Calculated properties

hybrid DFT (HSE06) predicts that tetragonal potassium hexabromostannate (space group P4/mnc) has a calculated band-gap energy of 2.59 eV.

DFT (PBE) predicts that cubic perovskite cesium calcium chloride (space group Pm-3m) (+1.5% (110) biaxial strain) has a calculated band-gap energy of 5.25 eV.

DFT (PBE) gives tetragonal titanium dihydride a calculated band-gap energy of 0.00 eV. As measured, TiH2 (phase not stated) has a band gap of 0 eV (a metal, no gap).

HSE06@PBE predicts that Al5GaWO12 (space group P1) has a calculated band-gap energy of 4.83 eV.

hybrid DFT (HSE06) gives ordered Si0.5Sn0.25Ge0.25 (space group P-4m2) a calculated band-gap energy of 0.78 eV.

DFT (LDA) gives Na2V3S6Te (space group P-62m) a calculated band-gap energy of 0.00 eV.

revPBE gives YAsGa4Al2N8 (space group I-4m2) (remark: doubtful: so small a gap may close between the k-points) a calculated band-gap energy of 0.02 eV.

HSE06@PBE predicts that a 2D sheet of GeSe (germanium monoselenide) (using the GeS cell parameters) has a calculated band-gap energy of 0.40 eV.

DFT (r2SCAN) gives Co3Pt2Cu3Al8 (space group Pmm2) a calculated band-gap energy of 0.00 eV.

DFT (PBEsol) predicts that Pb2SnMg2S5 (space group R3m) has a calculated band-gap energy of 0.21 eV.

PBE0@PBE predicts that Zn2HfSiO6 (space group R3) has a calculated band-gap energy of 6.16 eV.

DFT (LDA) gives nevskite (bismuth monoselenide) (-1.6% (0001) biaxial strain) a calculated band-gap energy of 0.00 eV.

HSE06@PBE predicts that InAlO3 (space group R32) (using the GaAlO3 cell parameters) has a calculated band-gap energy of 5.48 eV.

DFT (PBE) gives wurtzite GaAs (space group P63mc) (remark: doubtful: the gap is so narrow that the bands may be crossed or inverted) a calculated band-gap energy of 0.07 eV. Experimentally, GaAs (cubic, F-43m) has a band gap of 1.42 eV (direct).

HSE06@PBE predicts that LiAgTaNbO6 (space group R3) (uniaxial strain ε = +2% along [1-100]) has a calculated band-gap energy of 3.99 eV.

DFT (r2SCAN) predicts that ordered Ba0.5Sr0.5Pd2Bi2 (space group C2/m) has a calculated band-gap energy of 0.00 eV.

PBE+rVV10L predicts that ordered RuGe0.75Sn0.25 (space group R3) (remark: doubtful: the gap is so narrow that the bands may be crossed or inverted) has a calculated band-gap energy of 0.05 eV.

hybrid DFT (HSE06) predicts that LiFeP2O7 (space group P21) (spins alternating (001) planes) has a calculated band-gap energy of 3.77 eV. Experiment gives LiFeP2O7 (P21) an optical gap of 2.58 eV (single crystal, absorption edge in optical transmission).

hybrid DFT (HSE06) gives Sr2TiSnO6 (space group Pmm2) a calculated band-gap energy of 3.86 eV.

GW (G0W0 from PBE) gives CuAu-ordered Ga2AsP (space group P-4m2) (+3% biaxial strain in the (001) plane) a calculated band-gap energy of 0.80 eV. Experiment gives unstrained GaP0.5As0.5 (alloy, F-43m) a band gap of 2.05 eV.

HSE06@PBE gives rock-salt magnesia a calculated band-gap energy of 6.89 eV. Measurements on it find a band gap of 7.77 eV (rocksalt, 300 K).

DFT (PBE) gives GeYSbS4 (space group I-4m2) (using the GeInSbS4 cell parameters) a calculated band-gap energy of 0.22 eV.

hybrid DFT (HSE06) predicts that AlSb (aluminum antimonide) (space group F-43m) (-2.4% [110] uniaxial strain, lateral dimensions fixed) has a calculated band-gap energy of 1.65 eV. Experiment gives unstrained AlSb (sphalerite, F-43m) a band gap of 1.6 eV (298 K).

MS2 predicts that rock-salt lanthanum nitride (space group Fm-3m) has a calculated band-gap energy of 0.00 eV.